Calculated properties

zinc beryllium sulfide (Zn₃BeS₄) [Pm, #6] was studied in r2SCAN, where its cell volume per atom equals 18.2 Å^3/atom.
Within PBEsol, radium barium nitride (RaBa₃N) [Cmcm, #63] is found to have a cell volume per atom of 49.1 Å^3/atom.
Within optB86b-vdW, AuTeI [P2₁/c, #14] is found to have a cell volume per atom of 33.5 Å^3/atom. In the lab, it shows a volume of 32.36 Å³/atom (diffraction).
Within r2SCAN, the Ni-Rh-Be compound NiRhBe₂ [Fm3̄m, #225] (NSP calculation) is found to have a cell volume per atom of 9.6 Å^3/atom.
Within r2SCAN, K₂ZnGeS₄ [I4̄, #82] is found to have a cell volume per atom of 25.1 Å^3/atom.
indium tin iodide (InSnI₃) [R3̄, #148] was studied in r2SCAN+rVV10, where its cell volume per atom equals 43.4 Å^3/atom.
Within r2SCAN+rVV10, KAlTe2 [C2/c] is found to have a cell volume per atom of 35.1 Å^3/atom.
IrSbS [P21/c] was studied in r2SCAN, where its cell volume per atom equals 19.3 Å^3/atom. Experimentally, IrSbS (Pca21) has a volume of 18.23 Å³/atom (diffraction).
VReO6 [Pm] was studied in r2SCAN, where its cell volume per atom equals 12.9 Å^3/atom.
NaSbTe2 [R-3m] was studied in HSE06, where its cell volume per atom equals 31.5 Å^3/atom.
Within r2SCAN+D4, GaBrCl [C2/m, #12] is found to have a cell volume per atom of 29.6 Å^3/atom.
Within PBE, ReC [Pm-3m] is found to have a cell volume per atom of 11.7 Å^3/atom.